Formula & Symmetry & System & Functional & Remark & Result & lab value \\
\hline
scheelite-type YVO4 & I41/a & Pt substituting for V, 1 in 4 & LDA+U & - & theoretical largest eigenvalue gap in the neighborhood of the Fermi level 1.061 eV; theoretical HOMO-LUMO energy gap ΔE$_{HL}$ 0.000 eV & undoped YVO4 (I41/amd): band gap 3.8 eV \\
orthorhombic CsB$_{2}$TaO$_{6}$ & Pmn2$_{1}$ & sulfur substitutional on oxygen (S$_{\mathrm{O}}$) (site 1 of 4), 1/24 substitution & optB88-vdW & - & theoretical largest eigenvalue gap in the neighborhood of the Fermi level 2.633 eV; theoretical HOMO-LUMO energy gap ΔE$_{HL}$ 2.633 eV & - \\
monoclinic AlGaMgO$_{4}$ & Cm & zinc substitutional on aluminum (Zn$_{\mathrm{Al}}$) (6-fold site), 1/8 substitution & DD-PBE0 & - & theoretical largest eigenvalue gap in the neighborhood of the Fermi level 3.962 eV; theoretical HOMO-LUMO energy gap ΔE$_{HL}$ 2.454 eV; total magnetization of the cell 1 μB; maximum local spin moment 0.305 μB & - \\
GaRhSe$_{3}$ & - & zinc substitutional on gallium (Zn$_{\mathrm{Ga}}$) in a sheet, 1/4 substitution & HSE & - & theoretical largest eigenvalue gap in the neighborhood of the Fermi level 1.395 eV; theoretical HOMO-LUMO energy gap ΔE$_{HL}$ 0.000 eV & - \\
orthorhombic LaO$_{2}$ & Immm & - & DD-RSH-CAM & - & theoretical largest eigenvalue gap in the neighborhood of the Fermi level 6.115 eV; theoretical HOMO-LUMO energy gap ΔE$_{HL}$ 6.115 eV & - \\
monoclinic H$_{4}$CoO$_{2}$Br$_{2}$ & C2/m & - & LDA+U & doubtful & theoretical largest eigenvalue gap in the neighborhood of the Fermi level 2.552 eV & - \\
orthorhombic GaIn$_{3}$TeSe$_{3}$ & Pmn2$_{1}$ & - & DD-r2SCANH & - & theoretical largest eigenvalue gap in the neighborhood of the Fermi level 1.479 eV; theoretical HOMO-LUMO energy gap ΔE$_{HL}$ 1.479 eV & - \\
SrZrAs2O8 & C2/m & - & HSE & - & theoretical largest eigenvalue gap in the neighborhood of the Fermi level 5.468 eV; theoretical HOMO-LUMO energy gap ΔE$_{HL}$ 5.468 eV & - \\
tetragonal V$_{2}$InYO$_{8}$ & I$\bar{4}$m2 & titanium substitutional on vanadium (Ti$_{\mathrm{V}}$) (site 2 of 2), 1/8 substitution & HSE & - & theoretical largest eigenvalue gap in the neighborhood of the Fermi level 3.477 eV; theoretical HOMO-LUMO energy gap ΔE$_{HL}$ 0.735 eV; total magnetization of the cell 1 μB; maximum local spin moment 0.232 μB & - \\
monoclinic YK$_{2}$SbS$_{4}$ & P2/m & neutral antisite yttrium on the antimony sublattice (Y$_{\mathrm{Sb}}$), 32 atoms/cell & HSE & - & theoretical largest eigenvalue gap in the neighborhood of the Fermi level 2.659 eV; theoretical HOMO-LUMO energy gap ΔE$_{HL}$ 2.659 eV & - \\
orthorhombic dimagnesium silicate (Mg$_{2}$SiO$_{4}$) & Cmc2$_{1}$ & ruthenium substitutional on silicon (Ru$_{\mathrm{Si}}$), 1/6 substitution & HSE & - & theoretical largest eigenvalue gap in the neighborhood of the Fermi level 2.951 eV; theoretical HOMO-LUMO energy gap ΔE$_{HL}$ 2.951 eV; total magnetization of the cell 2 μB & undoped Mg2SiO4 (forsterite, Pnma): band gap 7.8 eV \\
monoclinic ordered GeS$_{0.5}$Se$_{1.5}$ & Cm & tellurium substitutional on selenium (Te$_{\mathrm{Se}}$) (site 3 of 3), 5.56% Te doping & HSE06+D3(BJ) & - & theoretical largest eigenvalue gap in the neighborhood of the Fermi level 1.759 eV; theoretical HOMO-LUMO energy gap ΔE$_{HL}$ 1.759 eV & - \\
delafossite CuYO$_{2}$ & R$\bar{3}$m & cobalt substitutional on copper (Co$_{\mathrm{Cu}}$), 1/7 substitution & LDA+U & - & theoretical largest eigenvalue gap in the neighborhood of the Fermi level 2.108 eV; theoretical HOMO-LUMO energy gap ΔE$_{HL}$ 2.108 eV & undoped CuYO2 (phase not stated): optical gap 3.5 eV \\
LiTaO3 & P-1 & - & r2SCAN0 & - & theoretical largest eigenvalue gap in the neighborhood of the Fermi level 7.108 eV; theoretical HOMO-LUMO energy gap ΔE$_{HL}$ 7.108 eV & LiTaO3 (R3c): band gap 4.8 eV (powder, UV-vis diffuse reflectance) \\
CsK2InCl6 & R3 & - & DSH & - & theoretical largest eigenvalue gap in the neighborhood of the Fermi level 7.796 eV; theoretical HOMO-LUMO energy gap ΔE$_{HL}$ 7.796 eV & - \\
triclinic ordered InP$_{0.5}$As$_{0.5}$ & P1 & neutral indium vacancy (V$_{\mathrm{In}}$) (site 4 of 4), 32 atoms/cell & r²SCAN & - & theoretical largest eigenvalue gap in the neighborhood of the Fermi level 0.600 eV; theoretical HOMO-LUMO energy gap ΔE$_{HL}$ 0.000 eV & - \\